Calculated properties

Pd3Ru (Pm-3m) | SevenNet-l3i5 (machine-learned potential) | Voigt–Reuss–Hill shear modulus 57.96 GPa | VRH-averaged elastic modulus E 158.2 GPa | stiffness matrix element C11 247.2 GPa | stiffness matrix element C12 169.2 GPa | stiffness matrix element C44 75.61 GPa | Poisson's ratio (Hill) 0.365
gallium antimonate (GaSbO$_{4}$) (P3$_{1}$21) | MACE-MPA-0 (machine-learned potential) | Voigt–Reuss–Hill shear modulus 12.30 GPa | VRH-averaged elastic modulus E 31.65 GPa | stiffness matrix element C11 33.35 GPa | stiffness matrix element C12 16.54 GPa | stiffness matrix element C13 17.11 GPa | stiffness matrix element C33 63.16 GPa
Ti (Fm-3m) | GFN1-xTB (tight binding) | Voigt–Reuss–Hill shear modulus 61.59 GPa | VRH-averaged elastic modulus E 162.9 GPa | stiffness matrix element C11 222.6 GPa | stiffness matrix element C12 118.5 GPa | stiffness matrix element C44 68.90 GPa | Poisson's ratio (Hill) 0.323; vs lab value: Ti (P63/mmc): shear modulus 44 GPa, Poisson's ratio 0.34 (>99% pure); Ti (α, hcp, P63/mmc): Young's modulus 116 GPa (annealed)
Mg$_{4}$S$_{2}$SeTe (Imma), Imma ordering, 62% unlike pairs | PET-OMat-S (machine-learned potential) | Voigt–Reuss–Hill shear modulus 39.99 GPa | VRH-averaged elastic modulus E 98.27 GPa | highest zone-center phonon frequency of the computed cell 337.8 cm⁻¹ | total-energy difference E − E(ordered Cmmm) -19.67 meV atom⁻¹